formula	space group	system	theory	remark	result	experimental value
La2CuGa3	Pmm2	-	r²SCAN	-	CIE L* 71; colour parameter a* -1; CIELAB b* -2; C*ab 2	-
Sr8Ag2Al	Cm	-	r²SCAN	-	mean Bader atomic volume of strontium 32.4 Å³; mean Bader atomic volume of silver 62.1 Å³; mean Bader atomic volume of aluminum 76.1 Å³	-
CoMn2O6	Cmce	-	r2SCAN+U+rVV10	elastically unstable	elastic tensor component C44 -6.6 GPa; elastic tensor component C55 20.5 GPa; elastic tensor component C66 138 GPa	-
VFe2	I4/mmm	-	r²SCAN	-	mean interband ε″ (800–2500 nm) 31	-
RbTlCaBr4	I4mm	-	r2SCAN shifted to the HSE06 gap + spin-orbit coupling	-	static index of refraction (electronic only) 1.80; optical dielectric constant 3.23; index of refraction at 589 nm 1.85; Δn (long-wavelength limit) 0.053; optical anisotropy Δn (589 nm) 0.059; Abbe coefficient 23	-
paraelectric LiNbO3	R-3c	-	r²SCAN	-	volume 10.6 Å³/atom	volume = 10.29 Å³/atom (diffraction)
ScPdPt2	P4/mmm	-	r²SCAN	-	elastic tensor component C11 274 GPa; elastic tensor component C12 166 GPa; elastic tensor component C13 156 GPa; elastic tensor component C33 271 GPa; elastic tensor component C44 101 GPa; elastic tensor component C66 113 GPa	-
Y4HfZn5	P4/mmm	-	r²SCAN	-	EFG Vzz (Hf) 9.84 ×10²¹ V/m²; η of the EFG at Hf 0.00; magnitude of e²qQ/h at the Hf site 802 MHz; maximum hafnium nuclear quadrupole resonance (NQR) frequency 172 MHz	-
SrBi3CuS6	Pmc21	-	r2SCAN shifted to the HSE06 gap + spin-orbit coupling	-	static index of refraction (electronic only) 3.31; optical dielectric constant 11.0; index of refraction at 589 nm 3.80; Δn (long-wavelength limit) 0.374; optical anisotropy Δn (589 nm) 0.697; lowest photon energy with direct absorption coefficient α_dir ≥ 1 μm⁻¹ 1.07 eV	-
La3Hg2	I4/mmm	-	r²SCAN	-	lanthanum 5d density of states at the Fermi energy per eV per lanthanum atom 1.05; lanthanum 4f density of states at the Fermi energy per eV per lanthanum atom 0.12; mercury 5d density of states at the Fermi energy per eV per mercury atom 0.032	-
CsAs2Se4	P-1	-	r2SCAN+rVV10	-	effective hole mass along a direction 4 degrees from the crystallographic b axis 0.85 m_e; hole effective mass mh* at 28° from [100] 1.4 m_e; hole effective mass at 10° from [101] 2.5 m_e	-
Na3Mn2US6	C2/m	-	r²SCAN	-	hole effective mass at 3° from [101] 2.9 m_e; hole effective mass along the b axis 3.0 m_e; hole effective mass at 7° from [10−1] 10 m_e	-
PdInBi3	C2/m	-	r2SCAN+rVV10	-	ρλ along the worst axis 27.0 ×10⁻¹⁶ Ω m²	-
Ag4SbTe4	C2/m	-	r2SCAN+rVV10	-	silver 4d density of states at the Fermi energy per eV per silver atom 0.11; antimony 5s density of states at the Fermi energy per eV per antimony atom 0.11; antimony 5p density of states at the Fermi energy per eV per antimony atom 0.15; tellurium 5s density of states at the Fermi energy per eV per tellurium atom 0.013; tellurium 5p density of states at the Fermi energy per eV per tellurium atom 0.54	-
NaHgAlCl4	P21/m	-	r2SCAN+rVV10	-	heat of formation -1.62 eV per atom	-
Eu2MnSi2O7	P-421m	-	r2SCAN+U	-	me* (∥ ab) 0.52 m_e; effective electron mass in the c direction 0.59 m_e	-
Fe2Ni7	P-31m	-	r²SCAN	-	magnetisation μ0M 1.28 T; spin polarization at the Fermi level -65 %	-
Na3Bi2NpTe6	C2/m	237Np Mössbauer spectrum	r2SCAN+rVV10	-	Np Mössbauer isomer shift with respect to NpAl2 23 mm/s	-
TiSn7O16	Immm	-	r²SCAN	-	effective electron mass in the c direction 0.25 m_e; me* along a 0.29 m_e; electron effective mass along the b axis 0.31 m_e	-
lithium ozonide (LiO3)	Imm2	-	r²SCAN	-	effective mass of electrons 4.00 m_e	-
MgMoPt2	P4/mmm	-	r²SCAN	-	real dielectric function ε1(633 nm) -6.2; imaginary part of the dielectric function at 633 nm 25	-
K3NiO2	P42/mnm	-	r²SCAN	-	heat of formation -1.17 eV per atom	-
TlAgNpS3	Cmcm	-	r2SCAN shifted to the HSE06 gap	-	calculated absorption onset relative to the band gap 0.22 eV; lowest photon energy with direct absorption coefficient α_dir ≥ 10 μm⁻¹ 2.35 eV; α_direct at λ = 589 nm 1.2 per μm; limiting efficiency of a 0.5-micrometre-thick solar cell based on the direct absorption spectrum 19.0 %	-
Ca3Ga2O6	I4/mmm	-	r²SCAN	-	effective mass of electrons 0.43 m_e	-